Computed values

crystal & space group & experiment & method & remark & result \\
\hline
Nd2Te3 & Pnma & volume 31.72 Å³/atom (153 K, diffraction) & DFT (PBE) & - & volume 33.0 Å³/atom \\
pyrophanite (MnTiO3) & - & - & B3LYP & the highest polar mode's & TO phonon at Γ 683 cm⁻¹ \\
CuHg(SeO3)2 & P21/c & - & DFT (PBE) & it relaxed far from the starting structure & calculated band gap 0.98 eV \\
heazlewoodite (Ni3S2) & - & - & BEEF-vdW & - & magnetic moment 0.00 μB/atom \\
Th3P4-type La3S4 & - & - & SCAN & - & magnetic moment 0.00 μB/atom \\
wurtzite ZnS & P63mc & a = 3.823, c = 6.256 Å (2H wurtzite, pure end member of linear composition fit) & AM05 & - & lattice constant a 3.794 Å; lattice constant c 6.217 Å \\
CdCl2-type NiCl2 & - & formation enthalpy -305 kJ/mol (trigonal, 298 K) & HSE06+D3 & D3 may have made this false & formation energy -1.32 eV/atom \\
tetragonal Na3SbS4 & - & a = 7.16, c = 7.291 Å (tetragonal, powder, structural analysis from earlier work) & rVV10 & - & lattice constant a 7.143 Å; lattice constant c 7.301 Å \\